compound	symmetry	system	method	result	observed
Mo₂SSe₃	#156	-	LDA	average volume per atom 19 Å³/atom	-
Mo₄Nb₂N₃	#12	-	MACE-MPA-0 (machine-learned potential)	compression modulus 270 GPa	-
Li₄AgCl₅	#139	-	PET-MAD-S 1.6 (machine-learned potential)	formation enthalpy -1.8 eV/atom	-
YSc₂N₃	#12	-	r2SCAN	average volume per atom 13 Å³/atom	-
B1 TiC	-	-	PBE	electronic DOS in a window of about ±0.2 eV centered on the Fermi energy 0.149 states/eV per atom	-
InGa₃Al₄N₈	#8	-	HSE03	calculated minimum direct band gap 3.141 eV	-
HfWO4	Pc	-	PBEsol	formation enthalpy -2.6 eV/atom	-
rutile-type TaO₂	-	-	PBE	average volume per atom 12 Å³/atom	TaO2 (I41/a): volume 11.31 Å³/atom (diffraction)
Ru2B3	P63/mmc	+0.5% biaxial strain in the (0001) plane	r2SCAN	average volume per atom 9 Å³/atom	unstrained Ru2B3 (P63/mmc): volume 9.36 Å³/atom (diffraction)
alpha-cristobalite SiO2	P41212	+2% biaxial strain in the (100) plane	non-SCC DFTB (tight binding)	energy relative to the unstrained structure 1.605 meV/atom; mean in-plane stress σ∥ (positive = tensile) 0.957 GPa	-
MnCoNiF₆	#102	-	PBE+U	average volume per atom 12 Å³/atom	-
KLiNb2O6	R3	-2% biaxial strain in the (0001) plane	PBE	average volume per atom 15 Å³/atom	-
HfSiN₂O	#9	-	LDA	calculated minimum direct band gap 3.634 eV	-
HfTiGe₂Si₂	#22	-	PBEsol	formation enthalpy -0.5 eV/atom	-
LaLuO₃	#156	(0001) in-plane biaxial strain of +3%	WC	calculated VBM–CBM gap 3.6 eV	LaLuO3 (Pnma): optical gap 5.6 eV (at an unstated temperature, on a single crystal)
MgCdSnGeO6	R3	+1.5% biaxial strain in the (0001) plane	PBEsol	effective mass of electrons 0.22 mₑ	-